Ti2SnS2Se4 [P3m1] was studied in rev-vdW-DF2, where its calculated band-gap energy equals 0.00 eV.

In experiments on unstrained HfO2 (monoclinic, P21/c), the band gap is 5.7 eV. Within mBJ, monoclinic hafnia [P2₁/c] (+3% axial strain in the [001] direction) is found to have a calculated band-gap energy of 5.83 eV.

Experiment gives Zn2SiO4 (willemite, R-3) a band gap of 5.4 eV. zinc silicate [Fd-3m] was studied in r2SCAN+rVV10, where its calculated band-gap energy equals 3.36 eV.

Within DFT-PBEsol, ordered In₀.₆Al₀.₄P₀.₆As₀.₄ [R3m] is found to have a calculated band-gap energy of 0.63 eV.

BaAl₂SiSe₆ [P1] ((010) biaxial strain, ε = +1.2%) was studied in r2SCANh, where its calculated band-gap energy equals 3.53 eV.

Within evGW0@PBEsol, ordered Cd₀.₅Zn₀.₅Te [P3m1] is found to have a calculated band-gap energy of 1.55 eV.

AgCd₂GaTe₄ [I-42m] ((001) biaxial strain, ε = -0.5%) was studied in MS1, where its calculated band-gap energy equals 0.66 eV.

sodium hydrogen sulfide [P2₁/m] was studied in DFT (LDA), where its calculated band-gap energy equals 3.16 eV.

Experiment gives Al0.25In0.75P (alloy, P63mc) a band gap of 2.05 eV (nanostructure, 300 K, cathodoluminescence). ordered Al₀.₂₅In₀.₇₅P [Pm-3m] was studied in DFT-PBEsol, where its calculated band-gap energy equals 0.00 eV.

TaNbMn [Ima2] was studied in DFT-HSE06, where its calculated band-gap energy equals 0.00 eV.

Within DD-RSH-CAM, Sr₃PbS₄ [P4/mmm] is found to have a calculated band-gap energy of 2.27 eV.

ordered Mg₀.₅Zn₀.₅S₀.₈₇₅Se₀.₁₂₅ [P3m1] was studied in TASK, where its calculated band-gap energy equals 3.76 eV.

Within DFT-HSE06, Sr₂AlO₃H [I4mm] ((110) biaxial strain, ε = +1.5%) is found to have a calculated band-gap energy of 5.21 eV.

Within HISS, InAl3N2As2 [P3m1] (at 5 GPa) is found to have a calculated band-gap energy of 0.00 eV.

Within evGW0@r2SCAN, Cs₂SbOF₅ [I4mm] is found to have a calculated band-gap energy of 7.24 eV.

YScInN₃ [I4mm] ((001) biaxial strain, ε = +1.6%) was studied in WC, where its calculated band-gap energy equals 0.66 eV.

ordered In₀.₅Al₀.₅P₀.₅As₀.₅ [P-4m2] (lattice fixed to that of InAlPSb) was studied in SG4, where its calculated band-gap energy equals 0.40 eV.

Within HSEsol, NaBi₂TaO₆ [R3] ((10-10) biaxial strain, ε = +3%) is found to have a calculated band-gap energy of 4.04 eV.

Within DFT-HSE06, Cd₃Zn₃SeTe₅ [P3m1] is found to have a calculated band-gap energy of 1.18 eV.

Within DFT-PBEsol, Mg3O2Se [Immm] is found to have a calculated band-gap energy of 0.78 eV.

Within DFT-HSE06, WNbMoAl [P4mm] is found to have a calculated band-gap energy of 0.00 eV.

Within HSE12, Ti₃Sn₂S₅Se₅ [P3m1] (pressurized to 6 GPa) (remark: doubtful) is found to have a calculated band-gap energy of 0.29 eV.

Within GW (G₀W₀@PBEsol), Ag2MgHgF6 [R-3] is found to have a calculated band-gap energy of 3.39 eV.

Within GW (G₀W₀@r2SCAN), Ba₂CaSeO₆ [Fm-3m] is found to have a calculated band-gap energy of 4.80 eV.